First-principles data

Q: What does HSEsol give for BaCu2TiSe4 (Pma2)?
A: The theoretical direct band gap is 2.15 eV, the theoretical density is 5.00 g/cm³ and the decomposition energy ΔEd (compound minus competing phases) is -21 meV atom⁻¹.

Q: What does r2SCAN+rVV10 give for Ba2Zn2TiN4 (P42/mcm)?
A: The theoretical direct band gap is 2.39 eV.

Task: estimate the r²SCAN result for Heusler ScCu2In (Fm-3m).
Answer: theoretical density 7.40 g/cm³, decomposition energy ΔEd (compound minus competing phases) 7 meV atom⁻¹, atomization energy per atom 3.91 eV/atom and electronic DOS g(EF) 0.36 per eV per atom

Q: What does r2SCAN+U fit to orders, mean field give for Ni3CoO4 (Pm-3m) (transition: Néel)?
A: The T_N^MF (total-energy mapping) is 441 K.

Task: estimate the r²SCAN result for Pt5CrO12 (P2/m).
Answer: cell volume per atom 15.9 Å³ per atom

Task: estimate the r2SCAN+rVV10 result for Cu(OCN)2 (C2/m).
Answer: theoretical density 2.89 g/cm³, decomposition energy ΔEd (compound minus competing phases) 207 meV atom⁻¹ and atomization energy per atom 5.36 eV/atom

Task: estimate the r2SCAN+rVV10 result for Rb2ThCl6 (Fm-3m).
Answer: theoretical density 3.60 g/cm³ and atomization energy per atom 4.25 eV/atom

Task: estimate the r2SCAN+U result for MgNiTc2O6 (R-3).
Answer: theoretical density 5.89 g/cm³ and decomposition energy ΔEd (compound minus competing phases) 24 meV atom⁻¹

Task: estimate the r2SCAN+U result for O3-NaCrO2 (R-3m).
Answer: total magnetic moment per atom 0.00 μB per atom

Task: estimate the r²SCAN result for Ta3Os9Si3B2 (P-62m).
Answer: heat of formation -0.46 eV/atom

In experiments on MnO2 (P42/mnm), the volume is 9.24 Å³/atom (diffraction).
Q: What does r2SCAN+U give for MnO2 (P2/m)?
A: The cell volume per atom is 10.2 Å³ per atom.

Task: estimate the r²SCAN result for BaPtPb3 (I4mm).
Answer: heat of formation -0.58 eV/atom

Task: estimate the r²SCAN result for Sr3Fe4O12 (R3m).
Answer: theoretical direct band gap 0.86 eV

Task: estimate the r²SCAN result for Ta4Zn11 (I4/mmm) (non-spin-polarized).
Answer: cell volume per atom 15.5 Å³ per atom

Q: What does r2SCAN+rVV10 give for CoSbTe (Pmn21)?
A: The cell volume per atom is 20.6 Å³ per atom.

Q: What does r²SCAN give for K3CuO2I (P21/m) (remark: the magnetic order is undecided)?
A: The total magnetic moment per atom is 0.00 μB per atom.

Q: What does r²SCAN give for Y2ScCu3Al3 (Amm2)?
A: The total magnetic moment per atom is 0.00 μB per atom.

Q: What does r2SCAN+rVV10 give for Ba2CrO3I (P4/nmm)?
A: The theoretical density is 5.91 g/cm³ and the atomization energy per atom is 5.20 eV/atom.

Q: What does r2SCAN+rVV10 give for Rb2Ra2V3F12 (P-3m1) (remark: the magnetic order is undecided)?
A: The total magnetic moment per atom is 0.00 μB per atom.

Q: What does r2SCAN+rVV10 give for Rb2Ag3InTe4 (P42/mcm)?
A: The heat of formation is -0.61 eV/atom.

Q: What does r²SCAN give for CaMg2AlN3 (P63mc)?
A: The total magnetic moment per atom is 0.00 μB per atom.

Q: What does r²SCAN give for ZrTa6B4C5 (R-3m)?
A: The theoretical density is 12.58 g/cm³, the decomposition energy ΔEd (compound minus competing phases) is 7 meV atom⁻¹, the atomization energy per atom is 8.03 eV/atom and the electronic DOS g(EF) is 0.24 per eV per atom.

Task: estimate the r²SCAN result for Mn3Fe (P4/mmm).
Answer: highest magnetic moment on any atom 3.78 μ_B, magnetisation μ0M 1.10 T, spin polarization ratio at the Fermi energy (absolute value) 76 % and ferromagnetic stabilization energy relative to the lowest competing magnetic order -156 meV per magnetic atom

Task: estimate the PBE result for ReNi (Pmma).
Answer: total magnetic moment per atom 0.00 μB per atom

As measured, PbI2 (P-3m1) has a volume of 41.79 Å³/atom (diffraction).
Task: estimate the r²SCAN result for 2H-PbI2 (P-3m1).
Answer: cell volume per atom 45.2 Å³ per atom

Task: estimate the r²SCAN result for LiOsWO6 (Pbcn).
Answer: highest magnetic moment on any atom 1.06 μ_B, magnetisation μ0M 0.00 T and ferromagnetic stabilization energy relative to the lowest competing magnetic order -259 meV per magnetic atom

Q: What does r2SCAN+rVV10 give for Mn2FeCl7 (P1)?
A: The theoretical density is 3.20 g/cm³ and the atomization energy per atom is 3.55 eV/atom.

Task: estimate the r²SCAN result for CsCd2PBr2 (P-4m2).
Answer: total magnetic moment per atom 0.00 μB per atom

Q: What does r2SCAN+U give for NiAl2CrO6 (P1)?
A: The bulk modulus B is 228 GPa.

In experiments on PdPb2 (I4/mcm), the band gap is 0 eV (a metal, no gap).
Q: What does r2SCAN+rVV10 give for PdPb2 (I4/mcm)?
A: The theoretical Eg is 0.00 eV.

Q: What does r2SCAN+rVV10 give for MgIn2Te4 (I-4)?
A: The cell volume per atom is 35.2 Å³ per atom.

Q: What does PBE give for LuScO3 (R3c)?
A: The heat of formation is -3.49 eV/atom.